First-principles data

compound	symmetry	experiment	method	result
HgF₂	P4/nmm	-	vdW-DF-cx	crystal density 9.71 g/cm³; energy relative to the most stable decomposition products 18 meV/atom
CsTl₄F₅	I4	-	HSEsol	calculated direct band gap 4.01 eV; calculated energy gap including spin-orbit interaction 3.69 eV; crystal density 7.61 g/cm³; energy relative to the most stable decomposition products 54 meV/atom
TlAgSr₂O₄	Cmmm	-	r²SCAN	formation energy per atom -1.76 eV atom⁻¹
wolframite-type MgWO₄	P2/c	volume = 10.98 Å³/atom (diffraction)	GGA-PBE	V/N 11.3 Å^3/atom